Simulation summary

Formula; Space group; System; Method; Remark; Result; experiment
Be3ZnO3Se; Pm; +1.5% [100] uniaxial strain, lateral dimensions fixed; DFT-PBE; -; "energy relative to the unstrained cell 1.739 meV/atom; uniaxial stress, positive in tension 3.721 GPa"; -
V6GeAl; Pm-3; -; DFT-PBE; -; "density of states within about 0.2 eV of the Fermi level 1.591 states/eV per atom; spin polarisation near the Fermi level -8.75 %; largest spin moment on one atom 0.215 μB"; -
In2Te5; I4/m; -; PBEsol0; -; computed band gap 1.84 eV; -
InBPSb; R3m; -; PET-OMat-S+D3(BJ) (machine-learned potential); -; bulk modulus 72 GPa; -
Mg2PCl; R3m; -; SevenNet-l3i5+D3(BJ) (machine-learned potential); -; formation energy -0.90 eV per atom; -
Ba2BiTaS6; Fm-3m; -; DFT-PBEsol; -; "density 5.467 g/cm³; mean distance to the nearest neighbour 2.667 Å; lattice constant a 10.13 Å; mean distance from the S site to its first shell of neighbours 2.405 Å"; -
Ti3NbN4; Pm-3m; -; vdW-DF-C09; -; lowest optical phonon at the zone centre (negative if imaginary) 203.7 cm⁻¹; -
YCr2B6; Immm; -; DFT-r2SCAN; -; "density 5.233 g/cm³; mean distance to the nearest neighbour 1.933 Å; lattice constant a 3.064 Å; lattice constant b 6.458 Å; lattice constant c 8.267 Å; mean distance from the Y site to its 26 nearest neighbours 3.011 Å"; -
LaLuO3; P3m1; -; DFT-r2SCAN; -; computed band gap 4.63 eV; LaLuO3 (Pnma): optical gap = 5.6 eV (at an unstated temperature, on a single crystal)
ScAlO3; R32; -; DFT-PBE; doubtful; electron effective mass 1.87 electron masses; -
Nb2W2Mo; I4/mmm; (001) plane strained biaxially by +4.5%; DFT-PBE; -; volume 17.8 Å³ per atom; -
YLuAl2O6; P21/c; -; SevenNet-l3i5 (machine-learned potential); -; bulk modulus 133 GPa; -
wurtzite InSb; -; under biaxial strain of +1.6% in the (0001) plane, other dimensions fixed; PBEsol0; -; computed band gap 0.61 eV; unstrained InSb (sphalerite, F-43m): band gap = 0.18 eV (at Γ)
Al4PAs3; Amm2; -; SevenNet-l3i5 (machine-learned potential); -; formation energy -0.54 eV per atom; -
NaIF2; R-3m; -; DFT-PBEsol; -; "lattice constant a 6.063 Å; lattice constant c 8.505 Å; density 3.457 g/cm³; mean distance to the nearest neighbour 2.109 Å"; -
Hf3CrN4; Pm-3m; -; MACE-MPA-0 (machine-learned potential); -; formation energy -1.46 eV per atom; -